| Formula | Space group | System | Functional | Result | measured |
|---|---|---|---|---|---|
| ZrMoO₄ (zirconium molybdenum oxide) | No. 141 | (213) surface plane | r2SCAN+rVV10 | surface energy 1.50 J/m² | - |
| NaYI₄ (sodium yttrium iodide) | No. 13 | - | r2SCAN | formation energy -1.56 eV per atom | - |
| Gd₃GaO (gadolinium gallium oxide) | No. 221 | (110) surface plane | r2SCAN+rVV10 | surface energy 1.27 J/m² | - |
| Ga₈Pd₁₆PoZr₇ | No. 225 | - | PBEsol | volume 16.4 Å³ per atom | - |
| Li2SrGeTe4 | I-42m | - | r2SCAN+rVV10 | volume 30.1 Å³ per atom | - |
| HoNbO4 | C2/c | - | r2SCAN (on a learned potential's structures, which DFT didn't relax again where its forces were small, with any size correction from that potential's own relaxations) | migration barrier for interstitial H along the easiest path 0.354 eV | - |
| Zr2Co3Ga | P63/mmc | - | r2SCAN | largest atomic moment 1.57 μB; magnetisation 0.00 T; size of the spin polarisation at Fermi level 0.00 %; lead of parallel spins over the best other order -17 meV per magnetic atom | - |
| Cu₂GeS₄Sr | No. 154 | - | r2SCAN, averaged at 300 K, over all directions | mean hole mass 1.11 mₑ | - |
| ordered Ba₀.₅Ca₀.₅CO₃ | No. 11 | - | r2SCAN | bulk modulus 63 GPa | bulk modulus = 57 GPa (barytocalcite, monoclinic, single crystal, 300 K, high-pressure single-crystal and powder XRD) |
| Ba2GeP2 | P21/c | - | r2SCAN | volume 30.0 Å³ per atom | - |
| PmAg₃Te₃ (promethium silver telluride) | No. 148 | - | r2SCAN | density 7.10 g/cm³; energy above competing phases -4 meV/atom | - |
| ordered Cd₀.₁₂₅Zn₁.₈₇₅SiO₅ | No. 1 | - | r2SCAN | shear modulus 30 GPa; Young's modulus 83 GPa | - |
| CdCo₇O₄₈Sr₁₆Te₈ | No. 2 | - | r2SCAN+U | shear modulus 59 GPa; Young's modulus 154 GPa | - |
| Rh₂IrTe₆ (rhodium iridium telluride) | No. 12 | - | r2SCAN | volume 24.1 Å³ per atom | - |
| Sc₅Bi₄Te (scandium bismuth telluride) | No. 87 | - | r2SCAN+rVV10 | shear modulus 39 GPa; Young's modulus 99 GPa | - |
| AlW3O8 | P-1 | - | r2SCAN+U | volume 10.7 Å³ per atom | - |
| GeO₆Rb₂Te | No. 146 | - | HSE06 | computed least direct gap 4.76 eV; computed band gap with spin-orbit coupling 4.58 eV | - |
| AgSn₂Te₃ (silver tin telluride) | No. 71 | (010) surface plane | r2SCAN+rVV10 | work function 4.56 eV | - |
| double perovskite O₆SbScSr₂ | No. 14 | neutral O vacancy defect, O-rich | r2SCAN | formation energy 4.61 eV | - |
| AgMo₂O₈Sb | No. 12 | - | r2SCAN+rVV10 | density-of-states mass of the electrons 8.46 mₑ; density-of-states mass of the holes 2.50 mₑ; electrons' least distance to the next band, among the states near their edge 0.10 eV; electron mass in the lightest direction 3.86 mₑ; electron mass in the heaviest direction 9.92 mₑ; distance from the electrons' edge to the other spin's 0.00 eV | - |
| SrCd₂Cl₆ (strontium cadmium chloride) | No. 60 | - | G0W0 with the Bethe-Salpeter equation (from r2SCAN) | computed optical gap by G0W0 and the Bethe-Salpeter equation 5.25 eV; energy of the lowest direct exciton by G0W0 and the Bethe-Salpeter equation 5.25 eV; computed binding energy of the exciton that the optical gap counts 0.48 eV | - |
| rock salt InTe | - | - | r2SCAN+rVV10 | shear modulus 16 GPa; Young's modulus 44 GPa | - |
| Ag8Cd4CoSn3Se12S4 | Cm | - | r2SCAN+rVV10 | shear modulus 11 GPa; Young's modulus 32 GPa | - |
| BeGeLi₂O₄ | No. 82 | - | derived from HSE06, and from the study of self-trapping (r2SCAN, with the carrier's self-interaction removed), with any spin-orbit correction | computed band gap, with any spin-orbit shift, less the depth of the self-trapped hole's level 4.20 eV | - |
| ZnTi₃N₂ (zinc titanium nitride) | No. 194 | - | PBEsol | density 5.64 g/cm³; energy above competing phases 43 meV/atom; states at Fermi level 0.36 per eV per atom | - |
| TlCuZrSe₃ (thallium copper zirconium selenide) | No. 63 | - | r2SCAN | formation energy -1.03 eV per atom | - |
| intermetallic UMg₂Rh₅ | No. 139 | - | r2SCAN | largest atomic moment 0.21 μB; magnetisation 0.02 T; size of the spin polarisation at Fermi level 10 % | - |
| intermetallic Hf₃Ni₅ | No. 63 | (112) surface plane, no spin | r2SCAN | work function 3.88 eV | - |
| Na₄O₆ | No. 9 | - | HSE06 | net magnetic moment 0.10 μB per atom | - |
| ordered Mg₀.₈₇₅Cd₀.₀₆₂₅Zn₀.₀₆₂₅O | No. 123 | - | r2SCAN | net magnetic moment 0.00 μB per atom | - |
| ordered Ba₀.₇₅Sr₀.₁₈₇₅Ca₀.₀₆₂₅TiO₃ | No. 107 | - | r2SCANh | computed band gap 3.11 eV | - |
| Ti₃Pt₄Sb₄ (titanium platinum antimonide) | No. 121 | - | r2SCAN | computed least direct gap 1.12 eV | - |